{"formula": "NdTeSe2O", "sg": "P4/nmm", "xc": "N12", "average volume per atom [Å³/atom]": 22.6}
{"formula": "silver tetrachloroaurate", "sg": "No. 15", "case": "(001) in-plane biaxial strain of -2%", "xc": "PET-OMAD-S+D3(BJ) (machine-learned potential)", "average volume per atom [Å³/atom]": 21.9, "experiment": "unstrained AgAuCl4 (C2/c): volume 24.88 Å³/atom (diffraction)"}
{"formula": "La6AsP3Se2", "sg": "No. 5", "case": "+2.4% biaxial strain in (100), no Poisson relaxation", "xc": "PET-OMat-S (machine-learned potential)", "elastic strain energy [meV per atom]": 14.77, "average in-plane normal stress (+ tensile, − compressive) [GPa]": 3.361}
{"formula": "Mg4InGaBi2N8", "sg": "Pm", "xc": "r²SCAN", "remark": "without LO-TO splitting", "maximum zone-center phonon frequency (no LO-TO splitting) [1/cm]": 638}